DFT results

Measurements on Te3SeO8 (P-1) at ambient pressure find a volume of 14.64 Å³/atom (diffraction). According to r2SCAN+D3(BJ)-ATM, monoclinic Te$_3$SeO$_8$ [C2] (at a pressure of 4 GPa) has a volume per atom of 13.4 Å³ per atom.

According to r2SCAN+SOC, monoclinic Sn$_2$Pb$_4$S$_2$TeSe$_3$ [C2] (remark: doubtful: it includes the strain energy of another functional's geometry) has a formation energy referenced to the Imm2 phases of Pb$_2$SnSSe$_2$ and Pb$_2$SnSTe$_2$ of 6.502 meV atom⁻¹.

According to PBEsol, trigonal ZnAuLaAs$_2$ [P3m1] has a lowest q = 0 optical phonon frequency ν$_{opt}$ (minus sign if imaginary) of 43.52 1/cm.

At the PET-OMAD-S (machine-learned potential) level, hexagonal NbLaSi$_3$ [P6$_3$/mmc] shows an E$_f$ of -0.66 eV/atom.

At the G0W0+BSE level, Cd2YSbO6 [R3] shows a real part of the complex refractive index at 589 nm with excitonic effects of 2.076.

At the MS0 level, triclinic Mo$_3$ZrS$_4$Se$_2$Te$_2$ [P1] (remark: doubtful: it includes the strain energy of another functional's geometry) shows an E$_f$ of -0.71 eV/atom.

According to r2SCAN, Zn6SeSTe4 [I222] (-2.4% biaxial strain in the (010) plane) has an E$_{strain}$ of 10.14 meV atom⁻¹ and an avg. in-plane stress (+ = tension) of -2.956 GPa.

At the PET-MAD-S 1.6+D3(BJ) (machine-learned potential) level, orthorhombic TlLiNa$_2$I$_4$ [Cmmm] shows a volume per atom of 32.9 Å³ per atom.

At the r2SCAN level, tetragonal ZnBaGe$_3$ [I4mm] (remark: doubtful) shows a c-axis Drude plasma frequency of 1.950 eV and a bulk resistivity × MFP, c direction of 80.57 10⁻¹⁶ Ω m².

According to r2SCAN, cubic InIrTiMg [F-43m] has a stiffness matrix element C44 of 79.94 GPa and a VRH Poisson's ratio of 0.362.

At the r2SCAN level, trigonal PbAgLiF$_6$ [P312] shows a volume per atom of 14.1 Å³ per atom.

At the PBEsol level, Sr4Mg2BiAsSb2 [Pm] shows an E$_f$ of -0.86 eV/atom.

At the PBEsol level, CeZrPd2Sb2 [C2/m] shows a volume per atom of 21.1 Å³ per atom.

At the HISS+SOC level, orthorhombic ZnCd$_2$SnO$_4$ [Imma] shows a calculated E$_g$^dir of 1.714 eV.

When unstrained TiRhAs (Pnma) is measured, the volume is 14.88 Å³/atom (diffraction). At the LAK level, TiRhAs [F-43m] (-1% uniaxial strain along [111]) shows a volume per atom of 17.2 Å³ per atom.

According to MACE-MPA-0 (machine-learned potential), Cu4SiGeS4Te2 [Cm] has an aggregate shear-wave velocity V$_S$ of 2.196 km s⁻¹ and a Debye temperature derived from elastic moduli of 264.7 K.